Calculated properties

Within rVV10, a neutral Va_{Pd} center in PdSe6Cl2 (P2_1/c, no. 14) (36-atom cell, from the pure elements) is found to have a defect formation enthalpy ΔH_f of 1.65 eV.

Within PET-OMAD-S (machine-learned potential), MgGa2 (P63/mmc) is found to have an average volume per atom of 18.3 Å^3/atom. When it is measured, the volume is 19.01 Å³/atom (diffraction).

Within PBEsol, Na4FeO3 (Cc) is found to have a highest spin moment of any atom of 3.121 μ_B.

Within r2SCAN, a neutral Y vacancy in Y3PtAl3Si2 (P-62m) (27-atom cell, from the pure elements) is found to have a defect formation enthalpy ΔH_f of 2.84 eV.